DFT results

[r2SCAN+SOC] (100)-oriented C1 Hf2 N1 Zr2 surface (Cmmm), 15.1 Å film (remark: doubtful: it includes the strain energy of another functional's geometry): surface formation energy = 2.19 J/m2
[HISS] As2 Se1 Te2, nanosheet: CBM depth below vacuum = 4.00 eV
[r2SCAN] VMnCoSi (F-43m), (110) surface, 7.9 Å film (remark: doubtful): vacuum work function = 4.67 eV
[r2SCAN] Ni1 Sn3 Sr1 (I4mm): lattice constant a = 4.742 Å, lattice parameter c = 10.92 Å [measured: a = 4.74, c = 10.88 Å (single crystal, single-crystal X-ray diffraction)]